When trigonal ZrWAg₂S₄ (space group P3m1) (at 0.5 GPa) is calculated with PBE+D3(BJ), the ΔV/V0 is -0.606 %.
We ran PBE on rhombohedral Mg₂CdZn₅Se₈ (space group R3m) (-3% biaxial strain in the (0001) plane) and found that its unit cell dimension a is 4.012 Å, its lattice parameter c is 83.15 Å, its theoretical density is 4.811 g/cm3, its mean nearest-neighbour (NN) spacing is 2.490 Å, its d_min(Cd–first shell) is 2.605 Å and its distance from cadmium to the furthest atom in its first coordination sphere is 2.650 Å.
Experimentally, unstrained Al (Fm-3m) has a volume of 16.60 Å³/atom (diffraction). When Al (-1.2% biaxial strain in the (110) plane) is calculated with SevenNet-0 (machine-learned potential), the volume is 16 A^3/atom.
When orthorhombic La₃Ni₄Si₄ (space group Immm) (+1% biaxial strain in the (001) plane) is calculated with r2SCAN, the density of states within about 0.4 eV of the Fermi energy is 0.727 states/eV per atom.
When a sheet of CdGeI6 (+1.6% biaxial strain in its plane) is calculated with r2SCAN, the E(ε) − E(0) is 1.998 meV atom⁻¹ and the mean in-plane 2D stress (positive = tensile) is 0.387 N/m.
When Cd4SeTe3 (space group Cm) (+2.4% biaxial strain in the (100) plane) is calculated with r2SCAN (remark: doubtful), the E(ε) − E(0) is 8.076 meV atom⁻¹.
We ran PBE+D3(BJ) on trigonal Ga₂TeSe (space group P3̄m1) (+1.2% biaxial strain in the (0001) plane) and found that its lattice strain perpendicular to the (0001) planes is -0.695 %.
We ran PBE on an isolated sheet of BiAsSe₂Te (+1% biaxial strain in its plane) and found that its electron band mass is 0.09 m_0.